Calculated properties

Formula  Symmetry  Case  Method  Remark  Result  experiment
Co3Pd2Ni  Imma  -  EAM (force field)  doubtful: it relaxed to a cell whose proportions differ from the given one's by over 8%  V/N 13 Å³/atom  -
Sr<sub>4</sub>Zn intermetallic  I4/mmm, tetragonal  -1.2% (100) biaxial strain  r2SCAN  -  c-axis length 26.98 Å; crystal density 3.159 g/cm^3; avg. NN distance r<sub>NN</sub> 3.629 Å; shortest Zn–X distance (X in the first shell) 3.384 Å; d<sub>max</sub> from Zn to its first coordination shell 3.384 Å; ε<sub>⊥</sub> (normal to the (100) plane) 0.293 %  -
MgNi2Te3  P6322  -1.6% biaxial strain in the (0001) plane  PBEsol+DMFT  -  calculated energy band gap 0.0 eV  -
Sc5IrIn4  P4/mmm  +1% biaxial strain in the (001) plane, other dimensions held  LDA (VWN)  -  average DOS within approximately ±0.2 eV of the Fermi level 0.842 states/eV per atom  -
F1 O1 Sc1  Pmmn, orthorhombic  -  HSE06+D3  -  V/N 12 Å³/atom  F1 O1 Sc1 (P21/c): volume 11.46 Å³/atom (diffraction)
Ti<sub>3</sub>Ru<sub>2</sub>Al intermetallic  P4/mmm, tetragonal  -  PBEsol  -  V/N 15 Å³/atom  -
ordered Mg<sub>0.4</sub>Zn<sub>0.6</sub>S<sub>0.2</sub>Se<sub>0.8</sub>  R3m, rhombohedral  -  PBEsol  without LO-TO splitting  highest Γ-point phonon frequency 334 cm^-1  -
RaSr4O5  C2/m  -  PBEsol  doubtful  conduction-band effective mass 0.50 mₑ  -
Lu<sub>2</sub>S<sub>3</sub> (lutetium sulfide)  Pnma, orthorhombic  -  PBEsol  -  V/N 20 Å³/atom  -
B2 SrTe  -  at 1 GPa  PBEsol  doubtful: the gap is so narrow that the bands may be inverted  conduction-band effective mass 0.35 mₑ  -
NaTiS<sub>2</sub> (sodium titanium sulfide)  P-3m1, trigonal  -  PBEsol  -  average DOS within approximately ±0.2 eV of the Fermi level 0.568 states/eV per atom; mean Fermi velocity ⟨v<sub>F</sub>⟩ 3.329 10⁵ m/s  -
C1 In1 O1 Y1  R-3m, rhombohedral  -  PBEsol  -  directional harmonic mean hole mass ⟨1/m<sub>h</sub>*⟩⁻¹ 0.251 mₑ; isotropic shear modulus μ (Hill approximation) 74.04 GPa; Hill Young's modulus E<sub>H</sub> 188.1 GPa; elastic stiffness constant C<sub>11</sub> 271.7 GPa; elastic stiffness constant C<sub>12</sub> 70.77 GPa  -